Task: estimate the r²SCAN+rVV10 with independent particles and HSE06's gap, at long wavelengths result for γ-indium(II) selenide.
Answer: zero-frequency birefringence at the independent-particle level 0.182 and static refractive index in the independent-particle approximation 2.75

Q: What does r²SCAN with independent particles and HSE06's gap, at long wavelengths give for KGaSe2 in I-4m2?
A: The zero-frequency birefringence at the independent-particle level is 0.011 and the static refractive index in the independent-particle approximation is 2.32.

Task: estimate the r²SCAN with independent particles and HSE06's gap, at long wavelengths result for HgCuSeI in Pmma, no. 51.
Answer: zero-frequency birefringence at the independent-particle level 0.297 and static refractive index in the independent-particle approximation 2.68

Task: estimate the r²SCAN+U with independent particles and r²SCAN+U's gap, at long wavelengths result for OsFeCa₂O₆ in R32, no. 155.
Answer: zero-frequency birefringence at the independent-particle level 0.069 and static refractive index in the independent-particle approximation 2.71

Task: estimate the r²SCAN with independent particles and HSE06's gap, at long wavelengths result for Ge₂SiH₂SeCl₂ in P2₁/c, no. 14.
Answer: zero-frequency birefringence at the independent-particle level 0.372 and static refractive index in the independent-particle approximation 2.19

Task: estimate the r²SCAN with independent particles and HSE06's gap, at long wavelengths result for Mg₂AsI₆F in P-1, no. 2.
Answer: zero-frequency birefringence at the independent-particle level 0.142 and static refractive index in the independent-particle approximation 2.19

Q: What does r²SCAN with independent particles and HSE06's gap, at long wavelengths give for ZnGa4Se5 in Cmcm?
A: The zero-frequency birefringence at the independent-particle level is 0.019 and the static refractive index in the independent-particle approximation is 2.66.

Experiment gives GeS (Pnma) a refractive index of 3.5 (single crystal, 298 K, zero-frequency limit, electronic part only).
Q: What does r²SCAN+D4 with independent particles and HSE06's gap, at long wavelengths give for GeS (germanium(II) sulfide) in Cmcm, no. 63?
A: The zero-frequency birefringence at the independent-particle level is 1.692 and the static refractive index in the independent-particle approximation is 3.26.

Task: estimate the r²SCAN+U with independent particles and r²SCAN+U's gap, at long wavelengths result for Ti2O3 in Pbca.
Answer: zero-frequency birefringence at the independent-particle level 0.076 and static refractive index in the independent-particle approximation 2.58

Q: What does r²SCAN+rVV10 with independent particles and HSE06's gap, at long wavelengths give for PrBaKTeS₂ in Cmcm, no. 63?
A: The zero-frequency birefringence at the independent-particle level is 0.044 and the static refractive index in the independent-particle approximation is 2.38.

Q: What does r²SCAN+U with independent particles and r²SCAN+U's gap, at long wavelengths give for CuBa₂O₃ in Cmcm, no. 63?
A: The zero-frequency birefringence at the independent-particle level is 0.634 and the static refractive index in the independent-particle approximation is 2.44.

When AgGaTe2 (I-42d) is measured, the size of the birefringence is 0.017 (at 15000 nm) and the refractive index is 3 (infrared refractive index).
Task: estimate the r²SCAN+rVV10 with independent particles and HSE06's gap, at long wavelengths result for chalcopyrite silver gallium ditelluride.
Answer: zero-frequency birefringence at the independent-particle level 0.004 and static refractive index in the independent-particle approximation 3.04

Task: estimate the r²SCAN+U with independent particles and r²SCAN+U's gap, at long wavelengths result for Rh₇Cr₁₂AlO₄₈ in P1, no. 1.
Answer: zero-frequency birefringence at the independent-particle level 0.114 and static refractive index in the independent-particle approximation 3.03

Task: estimate the r²SCAN with independent particles and HSE06's gap, at long wavelengths result for Nb₂CaO₄ in Pbcm, no. 57.
Answer: zero-frequency birefringence at the independent-particle level 0.847 and static refractive index in the independent-particle approximation 2.74

Task: estimate the r²SCAN with independent particles and HSE06's gap, at long wavelengths result for Ga₅As₅H₅I₂BrCl₂ in Pmn2₁, no. 31.
Answer: zero-frequency birefringence at the independent-particle level 0.182 and static refractive index in the independent-particle approximation 2.31

Task: estimate the r²SCAN with independent particles and HSE06's gap, at long wavelengths result for InYSiO₄ in Pnma, no. 62.
Answer: zero-frequency birefringence at the independent-particle level 0.258 and static refractive index in the independent-particle approximation 2.16

Q: What does r²SCAN+rVV10 with independent particles and HSE06's gap, at long wavelengths give for layered lithium niobite?
A: The zero-frequency birefringence at the independent-particle level is 0.949 and the static refractive index in the independent-particle approximation is 2.79.

Task: estimate the an independent-particle absorption spectrum (r²SCAN, shifted to HSE06's gap) result for Mg6MnS8 in Fm-3m.
Answer: zero-frequency birefringence at the independent-particle level 0.000, static refractive index in the independent-particle approximation 2.50, electronic contribution to the relative permittivity at the independent-particle level 6.25, theoretical maximum solar cell efficiency for a film 100 nm thick 14.8 % and computed optical absorption edge minus bandgap 0.47 eV

Q: What does an independent-particle absorption spectrum (r²SCAN+rVV10, shifted to HSE06's gap) give for K₂Se₃ (dipotassium triselenide) in Cmc2₁, no. 36?
A: The zero-frequency birefringence at the independent-particle level is 0.799, the variation of the optical absorption onset with polarisation is 0.41 eV, the static refractive index in the independent-particle approximation is 2.40, the electronic contribution to the relative permittivity at the independent-particle level is 5.78, the theoretical maximum solar cell efficiency for a film 100 nm thick is 21.8 % and the computed optical absorption edge minus bandgap is 0.13 eV.

Task: estimate the r²SCAN+U with independent particles and r²SCAN+U's gap, at long wavelengths result for CuLu₂O₄ in I4/mmm, no. 139.
Answer: zero-frequency birefringence at the independent-particle level 0.431 and static refractive index in the independent-particle approximation 2.36

Task: estimate the r²SCAN with independent particles and HSE06's gap, at long wavelengths result for Tl₁₁Nb₃O₁₅Te in R3, no. 146.
Answer: zero-frequency birefringence at the independent-particle level 0.013 and static refractive index in the independent-particle approximation 2.08

Task: estimate the r²SCAN+rVV10 with independent particles and HSE06's gap, at long wavelengths result for KRb₂Te₃ in Pbam, no. 55.
Answer: zero-frequency birefringence at the independent-particle level 0.634 and static refractive index in the independent-particle approximation 2.36

Q: What does r²SCAN+U with independent particles and r²SCAN+U's gap, at long wavelengths give for V₄Ta₂O₉ in P-1, no. 2?
A: The zero-frequency birefringence at the independent-particle level is 0.141 and the static refractive index in the independent-particle approximation is 2.66.

Task: estimate the r²SCAN+U with independent particles and r²SCAN+U's gap, at long wavelengths result for TaCuSr₂O₆ in C2/m, no. 12.
Answer: zero-frequency birefringence at the independent-particle level 0.031 and static refractive index in the independent-particle approximation 2.86

In experiments on Ga2Se3 (F-43m), the refractive index is 2.7 (Wemple-DiDomenico fit to the index from reflectance below the gap).
Q: What does r²SCAN with independent particles and HSE06's gap, at long wavelengths give for Ga₂Se₃ (gallium sesquiselenide) in Cmc2₁, no. 36?
A: The zero-frequency birefringence at the independent-particle level is 0.166 and the static refractive index in the independent-particle approximation is 2.74.

Task: estimate the r²SCAN+rVV10 with independent particles and HSE06's gap, at long wavelengths result for DySF (dysprosium sulfofluoride) in P4/nmm, no. 129.
Answer: zero-frequency birefringence at the independent-particle level 0.188 and static refractive index in the independent-particle approximation 2.32

Q: What does r²SCAN+U with independent particles and r²SCAN+U's gap, at long wavelengths give for MoFeO₃ in R3c, no. 161?
A: The zero-frequency birefringence at the independent-particle level is 0.012 and the static refractive index in the independent-particle approximation is 2.58.

Q: What does r²SCAN+D4 with independent particles and HSE06's gap, at long wavelengths give for GaGeSe in R-3m, no. 166?
A: The zero-frequency birefringence at the independent-particle level is 0.066 and the static refractive index in the independent-particle approximation is 3.00.

Q: What does r²SCAN+rVV10 with independent particles and HSE06's gap, at long wavelengths give for InTlO₂ in R-3m, no. 166?
A: The zero-frequency birefringence at the independent-particle level is 0.038 and the static refractive index in the independent-particle approximation is 2.63.

Q: What does r²SCAN+rVV10 with independent particles and HSE06's gap, at long wavelengths give for Zn5O8H8Br6 in P-1?
A: The zero-frequency birefringence at the independent-particle level is 1.297 and the static refractive index in the independent-particle approximation is 2.22.

Q: What does r²SCAN with independent particles and HSE06's gap, at long wavelengths give for WIn₂O₄ in P-3m1, no. 164?
A: The zero-frequency birefringence at the independent-particle level is 0.099 and the static refractive index in the independent-particle approximation is 2.17.

Q: What does r²SCAN with independent particles and G0W0's gap, at long wavelengths give for ScMg₂AsSe₂ in P3m1, no. 156?
A: The zero-frequency birefringence at the independent-particle level is 0.133 and the static refractive index in the independent-particle approximation is 2.78.